Calculated properties

Calculations on CuSn4 (space group I4/mmm) with GGA-PBE yield a DOS within ~0.2 eV of EF of 0.459 states/eV per atom. Calculations on NdGaGe (space group P6̄m2, No. 187) with MACE-MPA-0 (machine-learned potential) (remark: not the ground state) yield a B0 of 71 GPa. Calculations on L12-ordered Au₃Cu with GGA-PBE yield a cell volume per atom of 17 Å3/atom. As measured, it has a volume of 17.07 Å³/atom (diffraction). Calculations on Mo₄SSe₃Te₄ (space group Pm, No. 6) with LDA yield a hole conductivity effective mass (directional harmonic mean) of 1.059 m_0.